Computed values

1. Ta4CuPtAl4 (Amm2): DFT-HSE06 calculated Eg 0.0 eV
2. KNaBaSn (No. 216): TASK electron effective mass m* 0.41 m0
3. chalcopyrite MgSiAs2 (No. 122): DFT-r2SCAN calculated Eg 1.5 eV; vs expt.: band gap 1.83 eV
4. Sc3Pd2Mg (No. 123): PET-OMat-S (machine-learned potential) stiffness matrix element C44 42.66 GPa, VRH Poisson's ratio 0.317, isotropic aggregate VP 4.721 km/s, transverse sound velocity vt of the polycrystalline aggregate 2.443 km/s, ΘD (elastic) 301.0 K
5. Hg2SeTe (No. 156), +2.25% uniaxial strain along [1-100]: DFT-r2SCAN minimum optical phonon frequency ω_min at the Γ point (imaginary modes negative) 15.89 1/cm
6. InSiCN (No. 156): DFT-r2SCAN stiffness matrix element C13 79.16 GPa, stiffness matrix element C33 439.1 GPa, stiffness matrix element C44 78.03 GPa, VRH Poisson's ratio 0.250, Vickers hardness (empirical model) 15.88 GPa, isotropic aggregate VP 7.534 km/s
7. SrFe2PAs (No. 107): DFT-PBEsol (remark: without LO-TO splitting) maximum zone-center phonon frequency (no LO-TO splitting) 422 1/cm
8. WMo2AlC2 (P63/mmc): DFT-HSE06 calculated Eg 0.0 eV
9. Cu2InAlS3Se (No. 1): DFT-HSE06 E_form -0.8 eV atom⁻¹
10. CuPt-ordered InAlP2: SCAN+rVV10 calculated Eg 1.6 eV; vs expt.: Al0.5In0.5P (alloy, F-43m): smallest direct gap 2.61 eV (film, 6e+17 carriers per cm³, p-type cladding layer in laser structure, photoreflectance)
11. Al5P2As3 (I-4m2): PBE0 calculated minimum vertical band gap 2.900 eV
12. orthorhombic BaSi2: DFT-r2SCAN a-axis lattice constant 9.024 angstrom, unit-cell parameter b 6.756 angstrom, cell length c 11.61 angstrom, density 3.633 g/cm^3, average distance from each atom to its closest neighbor 2.733 angstrom, mean interatomic distance between barium and its 9 nearest neighbouring atoms 3.500 angstrom; vs expt.: a = 8.92, b = 6.75, c = 11.57 Å (diffraction, on the paper's own axes), density 3.68 g/cm³ (orthorhombic BaSi2 type)
13. CdHgZn2S4 (No. 160): DFT-PBEsol E_form -0.6 eV atom⁻¹
14. KNaZn3O4 (No. 8): DFT-PBEsol (remark: doubtful) mean electronic dielectric constant ε∞ 4.176, long-wavelength refractive index n∞ averaged over polarisation directions 2.044
15. InGa3AsBi3 (No. 160): DFT-r2SCAN E_form -0.1 eV atom⁻¹
16. Cs4Au2PAs (No. 38): r2SCAN+D4 electron effective mass m* 0.42 m0
17. Ti6InSn2 (P-62m): r2SCAN+SOC average volume per atom 19 Å^3/atom
18. SrAgSCl (No. 129): PBE0 calculated Eg 2.9 eV
19. cinnabar (HgS) (No. 154), +3% biaxial strain in the (0001) plane: HSE06+D3(BJ) calculated Eg 2.3 eV; vs expt.: unstrained HgS (cinnabar (alpha), P3121): band gap 2.1 eV (direct)
20. Ba2GeI6 (No. 166): optB88-vdW average volume per atom 44 Å^3/atom
21. NaRhS2 (No. 166): DFT (LDA) calculated minimum vertical band gap 0.588 eV
22. BaMnWO6 (P312), -2% uniaxial strain along [11-20]: PBEsol+U calculated Eg 2.2 eV
23. RhPt2Sn (P4/mmm), +1.2% uniaxial strain along [110]: DFT-r2SCAN a-axis lattice constant 3.970 angstrom, cell length c 4.041 angstrom, density 15.96 g/cm^3, average distance from each atom to its closest neighbor 2.787 angstrom, smallest first-neighbour distance of platinum 2.787 angstrom, d_max from Pt to its first coordination shell 2.832 angstrom
24. TiSe2Br2 (No. 12): r2SCAN+D3(BJ) average volume per atom 25 Å^3/atom